First-principles data

Y3Si2I (P-3m1), phosphorus at the silicon position, site fraction 1/8 by DFT-PBEsol -> lattice constant a 4.136 Å, lattice constant c 10.55 Å, mean distance from the doped site to its 6 nearest neighbours 2.816 Å, change in volume per atom -0.625 %
Li6SbBi (R-3m), magnesium at the lithium position (next to 1 Bi, 10 Li and 3 Sb), -0.5% equibiaxial strain in (0001) ∥ cubic {111}, replacing 1 in every 24 by DFT-PBEsol -> lattice constant a 4.621 Å, lattice constant c 22.98 Å, mean distance from the doped site to its 14 nearest neighbours 3.070 Å, change in volume per atom 0.977 %
Au3Li (Pm-3m), Pd substituting for Li, 12.5% Pd by DFT-r2SCAN -> lattice constant a 4.034 Å, mean distance from the doped site to its 12 nearest neighbours 2.874 Å, change in volume per atom 0.755 %
GeSb2Se2Te2, freestanding sheet by DFT-PBE -> lattice constant a 4.130 Å, height between the outermost atoms 10.84 Å
Sn3S5Se (P3m1), chlorine at the sulfur position (site 3 of 5), 20% Cl doping by PBE+D3(BJ) -> lattice constant a 3.734 Å, lattice constant c 17.77 Å, mean distance from the doped site to its 3 nearest neighbours 2.831 Å, change in volume per atom 3.588 %
cubic perovskite CsHgF3 (Pm-3m) by DFT-PBE -> lattice constant a 4.670 Å, density 6.366 g/cm³, mean distance to the nearest neighbour 2.529 Å, mean distance from Hg to its 6 nearest neighbours 2.335 Å [expt.: a = 4.57 Å (cubic perovskite)]
Cd2As3I (C2/c) by DFT-PBEsol -> lattice constant a 8.408 Å, lattice constant b 9.568 Å, lattice constant c 7.957 Å, density 6.091 g/cm³, mean distance to the nearest neighbour 2.588 Å, β of the conventional cell 100.9 ° [expt.: a = 8.436, b = 9.594, c = 7.952 Å (diffraction structure refinement, on the paper's own axes)]
Cd2HgSTe2 (Imm2) by DFT-r2SCAN -> lattice constant a 4.507 Å, lattice constant b 4.509 Å, lattice constant c 18.85 Å, density 6.180 g/cm³, mean distance to the nearest neighbour 2.712 Å, mean distance from S to its 4 nearest neighbours 2.617 Å
MgZnO2 (P3m1), Al substituting for Mg, under -1.5% of biaxial strain in the (0001) plane, 1 in 9 by DFT-PBEsol -> lattice constant a 3.218 Å, lattice constant c 5.222 Å, mean distance from the doped site to its 4 nearest neighbours 1.799 Å, change in volume per atom 0.159 %
NbWCo4 (F-43m), iron at the tungsten position, site fraction 1/4 by DFT-PBEsol -> lattice constant a 6.586 Å, mean distance from the doped site to its 16 nearest neighbours 2.743 Å, change in volume per atom -0.666 %
CdZnSSe (P3m1) by DFT-PBE -> lattice constant a 4.105 Å, lattice constant c 20.45 Å
Pt3PdGeSi3 (Pm), aluminum at the silicon position (next to 2 Pd, 4 Pt and 2 Si), 8.33% Al doping by DFT-PBE -> lattice constant a 5.691 Å, lattice constant b 3.619 Å, lattice constant c 6.098 Å, mean distance from the doped site to its 8 nearest neighbours 2.648 Å, change in volume per atom 0.154 %
TiNbAlC (P-6m2), silicon at the aluminum position (next to 6 Al and 6 Nb), site fraction 1/8 by DFT-r2SCAN -> lattice constant a 3.067 Å, lattice constant c 13.79 Å, mean distance from the doped site to its 12 nearest neighbours 2.941 Å, change in volume per atom -0.825 %
ordered Sn0.25Ge0.625Si0.125 (P3m1), antimony at the tin position (next to 3 Ge and 1 Si), site fraction 1/8 by DFT-PBEsol -> lattice constant a 4.155 Å, lattice constant c 13.59 Å, mean distance from the doped site to its 4 nearest neighbours 2.637 Å, change in volume per atom 0.421 %
ScGaAlN3 (I4mm) by DFT-PBEsol -> lattice constant a 3.048 Å, lattice constant c 12.61 Å, density 5.205 g/cm³, mean distance to the nearest neighbour 2.030 Å, shortest distance between two atoms 1.982 Å
ordered Zr0.4Ti0.6 (Cm) by DFT-PBEsol -> lattice constant a 10.97 Å, lattice constant b 3.045 Å, lattice constant c 11.42 Å